Computed values

BN (space group Fmm2, No. 42) / HSE06 / computed band gap: 4.64 eV [experimental value: BN (phase not stated): band gap 6.4 eV (300 K, indirect)]
AgCu2Ga (space group F-43m, No. 216) / PBE / E_f: 0.01 eV/atom
Pt3NiAl4 (space group R3, No. 146), (0001) in-plane biaxial strain of +1%, no out-of-plane cell relaxation / PBEsol / near-Fermi-level density of states (DOS, window half-width ≈ 0.2 eV): 0.198 states/eV per atom / strain energy: 3.796 meV/atom / average of the two in-plane principal stresses (tension taken as positive): 4.219 GPa
FeCoPdCu (space group Pmmm), -1.5% biaxial strain in the (001) plane / PET-OMat-S (machine-learned potential) / strain energy: 4.980 meV/atom / average of the two in-plane principal stresses (tension taken as positive): -4.381 GPa
Ca2ScMnBi4 (space group P-4m2, No. 115) / PBEsol / near-Fermi-level density of states (DOS, window half-width ≈ 0.2 eV): 0.634 states/eV per atom / spin polarization near EF: -57.54 % / highest spin moment of any atom: 3.698 Bohr magnetons
PtIn2 (space group Fm-3m) / PBE / minimum optical phonon frequency ω_min at the Γ point (imaginary modes negative): 125.9 cm^-1
Li2TaNbO6 (space group R3, No. 146), uniaxial strain ∥ [0001]: -3% / optB88-vdW / cell volume per atom: 10.6 Å^3/atom
wurtzite GaP (space group P63mc), +3% biaxial strain in the (0001) plane / GFN1-xTB (tight binding) / strain energy: 18.37 meV/atom / average of the two in-plane principal stresses (tension taken as positive): 4.123 GPa
CrTe2, isolated sheet / PBEsol (remark: not the ground state) / net magnetic moment μ: 0.80 μ_B/atom
hexagonal NbB2, under uniaxial strain of +2% in the [0001] direction, other dimensions fixed / SevenNet-l3i5 (machine-learned potential) / minimum optical phonon frequency ω_min at the Γ point (imaginary modes negative): 304.0 cm^-1
WC2 (space group P6222, No. 180) / LAK / near-Fermi-level density of states (DOS, window half-width ≈ 0.2 eV): 0.301 states/eV per atom
TaW5Mo2 (space group Pm) / EAM (force field) / Hill-averaged shear modulus GH: 135.3 GPa / E_Hill: 350.2 GPa / isotropic Poisson ratio (VRH): 0.294 / polycrystalline longitudinal sound velocity: 5.272 km s⁻¹ / transverse acoustic velocity vT in polycrystalline form: 2.848 km s⁻¹ / ΘD (elastic): 374.9 K
Sn (space group Pm-3m) / PBE / density: 6.718 g/cm³ / average nearest-neighbour interatomic distance: 3.084 angstrom / lattice parameter a: 3.084 angstrom / mean bond length between the Sn site and its 6 nearest neighbours: 3.084 angstrom [experimental value: Sn (white tin, I41/amd): density 7.3 g/cm³ (293 K)]
Ga5P3As2 (space group R3m, No. 160), uniaxial strain ∥ [1-100]: -1.5% / GFN1-xTB (tight binding) / strain energy: 1.514 meV/atom / uniaxial stress (tension positive): -1.409 GPa
BiSbS3 (space group C2, No. 5), (001) in-plane biaxial strain of +1% / PBEsol / longest Bi bond length in the first coordination shell: 2.873 angstrom / strain perpendicular to the (001) plane: -0.240 %
rammelsbergite (NiAs2) (space group Pnnm), -0.8% biaxial strain in the (001) plane / r²SCAN / near-Fermi-level density of states (DOS, window half-width ≈ 0.2 eV): 0.347 states/eV per atom / strain energy: 1.413 meV/atom / average of the two in-plane principal stresses (tension taken as positive): -1.756 GPa
WMo3S8 (space group Pmm2, No. 25) / rev-vdW-DF2 / computed direct band gap: 1.450 eV
Sn2GeSi (space group C2/m) / PET-OMAD-S (machine-learned potential) / E_f: 0.10 eV/atom
CaZrTa2O8 (space group C2), -0.5% biaxial strain in the (100) plane / PBEsol / me*: 1.14 m0
PtAgCuGa (space group Pmmm, No. 47) / SevenNet-l3i5 (machine-learned potential) / bulk modulus: 144 GPa
YCd4SbO4 (space group P4/mmm) / PBE (remark: without LO-TO splitting) / highest-frequency Γ mode without LO–TO splitting: 451 cm^-1
Al2BN3 (space group P3m1, No. 156) / revPBE / computed band gap: 4.47 eV
BaHg2Si2Se7 (space group Pc, No. 7), (001) in-plane biaxial strain of +1% / PBEsol / lattice parameter a: 7.177 angstrom / b lattice parameter: 7.639 angstrom / lattice parameter c: 14.37 angstrom / density: 5.457 g/cm³ / average nearest-neighbour interatomic distance: 2.423 angstrom / minimum first-shell distance around Hg: 2.509 angstrom
face-centered cubic Co / PBE+D2 / near-Fermi-level density of states (DOS, window half-width ≈ 0.2 eV): 1.117 states/eV per atom / ⟨vF⟩: 3.888 10⁵ m/s / spin polarization near EF: -73.51 % / highest spin moment of any atom: 1.737 Bohr magnetons [experimental value: Co (cubic close-packed (fcc), nanocrystalline, Fm-3m): ordered moment 1.8 μB (film, 21.6 nm, for Co, 300 K, SQUID magnetometry)]
NiGeSTe (space group R3m, No. 160), fixed SnGeSTe cell / PBE / near-Fermi-level density of states (DOS, window half-width ≈ 0.2 eV): 0.997 states/eV per atom / ⟨vF⟩: 2.342 10⁵ m/s
OsSe2 (space group Pnnm, No. 58) / B3LYP / computed band gap: 1.39 eV
Pb3Si (space group P3m1) / PBE / near-Fermi-level density of states (DOS, window half-width ≈ 0.2 eV): 0.451 states/eV per atom
TiSiO4 (space group Cmmm, No. 65) / AM05 / computed direct band gap: 1.048 eV
Ge3N4 (space group I-43d, No. 220) / PBEsol / εs: 12.3 [experimental value: Ge3N4 (phase not stated): static permittivity 6.5 (film)]
Heusler LiNi2Sn, (110) in-plane biaxial strain of +2%, no out-of-plane cell relaxation / PBEsol+SOC / computed band gap: 0.00 eV
ZrTi3O8 (space group C222, No. 21), (010) in-plane biaxial strain of +2.4% / r²SCAN / me*: 0.70 m0
Zr3Ge3N8 (space group R3, No. 146) / HSE06@PBE / computed band gap: 3.40 eV